[PET-MAD-S 1.6 (machine-learned potential)] orthorhombic Zn2Hg2S3Se (Pmm2): K0 = 62 GPa
[rigid-ion Morse (force field)] tetragonal BaCa3Zr4O12 (P-42m): highest zone-center phonon frequency of the computed cell = 962.4 cm^-1
[vdW-DF-C09] CoAgAl2 (P4/mmm), (110) surface, 4.0 Å film: calculated band gap = 0.00 eV
[DFT (LDA)] PdNi3GeSi (P21/m): mean atomic volume = 11.6 Å³/atom
[DFT-PBEsol] rhombohedral SrZrO2 (R3m): G_VRH = 34.88 GPa, Young's modulus E in the Hill approximation = 90.63 GPa, stiffness matrix element C11 = 174.2 GPa, stiffness matrix element C12 = 94.43 GPa, stiffness matrix element C13 = 24.31 GPa
[DFT (LDA)] HfZr (P-6m2), Nb substituting for Zr, under -3% of biaxial strain in the (0001) plane, 1 in 18: density of states within about 0.4 eV of the Fermi energy = 1.150 states/eV per atom
[DFT-PBE] In2PAs (P3m1), (11-20) surface, 6.3 Å film: CBM depth below vacuum = 4.10 eV
[PET-OMat-S (machine-learned potential)] hexagonal Sr3AlN3 (P6_3/m), (0001) surface plane, slab thickness = 5.3 Å: γ_surf = 0.47 J/m²
[SevenNet-0 (machine-learned potential)] tetragonal HfZrTi2O8 (I-4): mean atomic volume = 10.9 Å³/atom
[DFT-PBE] orthorhombic Pt2Pd4Si3 (Amm2) (remark: doubtful): density of states within about 0.4 eV of the Fermi energy = 0.208 states/eV per atom
[DFT-PBE] wurtzite CdSe (P63mc), (11-20) surface, 4.3 Å film: ionization potential = 5.85 eV; vs measured: CdSe (P63mc): ionisation energy 6.62 eV (photoemission)
[r2SCAN+rVV10] trigonal GeGa2Sb2Te7 (P3m1), V_Te^{0} defect (site 1 of 7), 36-site supercell: average nearest-neighbor outward relaxation at the defect site = 0.023 Å, largest host-atom relaxation distance = 0.242 Å
[DFT-PBE] monoclinic RuIr3O8 (C2/m): E_form = -0.87 eV/atom
[DFT-PBEsol] orthorhombic FeNiB2 (Pmn2_1) (remark: doubtful): density of states within about 0.2 eV of the Fermi energy = 0.390 states/eV per atom
[revTPSS] A15 Nb3Ga (Pm-3n): density of states within about 0.4 eV of the Fermi energy = 1.267 states/eV per atom
[DFT-PBEsol] orthorhombic NiFe (Fmmm), Cu_Ni defect (next to 7 Fe and 5 Ni), with 12.5% copper: density of states within about 0.4 eV of the Fermi energy = 0.934 states/eV per atom, spin polarization near the Fermi level = -32.66 %, net spin magnetic moment per cell = 24.24 Bohr magnetons, highest spin moment of any atom = 2.584 Bohr magnetons
[PET-MAD-S 1.6+D3(BJ) (machine-learned potential)] orthorhombic GaTeCl (Pnnm), freestanding sheet, N = 2 layers: cleaving energy = 0.24 J/m²
[rSCAN] GaAlSb2 (R3m), (11-20) surface, 13.0 Å film (remark: doubtful: it includes the strain energy of another functional's geometry): γ_surf = 0.60 J/m²
[PET-OMat-S (machine-learned potential)] rhombohedral PbSb2Te4 (R-3m) (remark: doubtful: it includes the strain energy of another functional's geometry): E_form = -0.20 eV/atom
[DFT-PBEsol] hexagonal MoN (P6_3/mmc), O_N defect, substituted fraction x = 1/16: ΔE_sub = -0.31 eV
[PBE+D3(BJ)] orthorhombic TiMoWReS8 (Pmm2): density ρ = 6.224 g/cm3, average distance from each atom to its closest neighbor = 2.393 Å, unit-cell edge length a = 3.186 Å, length of lattice vector b = 11.69 Å, lattice parameter c = 5.517 Å, average distance from Mo to its 6 nearest neighbors = 2.394 Å
[DFT-PBEsol] bcc Fe (Im-3m): density of states within about 0.4 eV of the Fermi energy = 0.924 states/eV per atom, spin polarization near the Fermi level = 35.38 %, highest spin moment of any atom = 2.122 Bohr magnetons; vs measured: ordered moment 2.2 μB (for Fe, polarized neutron diffraction)
[revPBE] fluorite-type CoSi2 (Fm-3m): density of states within about 0.2 eV of the Fermi energy = 0.339 states/eV per atom, average Fermi velocity = 7.514 10⁵ m/s
[DFT-PBEsol] Cr2AlAs (P21), (100) surface, 9.3 Å film (remark: doubtful): γ_surf = 1.78 J/m²